Computed values

Q: What does PBEsol give for VMo4Si10 (space group I4/mmm) (at 7.5 GPa)?
A: The average volume per atom is 13 Å³/atom.

Q: What does MACE-MPA-0 (machine-learned potential) give for CuFeP (space group P-62m, No. 189) (at 4 GPa)?
A: The average volume per atom is 11 Å³/atom.

Q: What does PET-OMAD-S (machine-learned potential) give for PdCuAuAl (space group F-43m, No. 216) (at 5 GPa)?
A: The average volume per atom is 14 Å³/atom.

Q: What does rev-vdW-DF2 give for SiMoN2H4 (space group Amm2)?
A: The average volume per atom is 11 Å³/atom.

Task: estimate the SCAN result for In2Ga2N3As (space group Pm, No. 6) (+1.5% uniaxial strain along [100]).
Answer: average volume per atom 16 Å³/atom

Q: What does PBEsol+D3(BJ) give for β-K2CO3 (space group C2/c, No. 15)?
A: The average volume per atom is 15 Å³/atom.
As measured, K2CO3 (P21/c) has a volume of 15.71 Å³/atom (diffraction).

Q: What does r2SCAN+rVV10 give for MoReTe4 (space group P-6m2, No. 187) (remark: doubtful: the cell isn't fully relaxed)?
A: The average volume per atom is 26 Å³/atom.

Q: What does LDA give for layered perovskite K2MnF4?
A: The average volume per atom is 15 Å³/atom.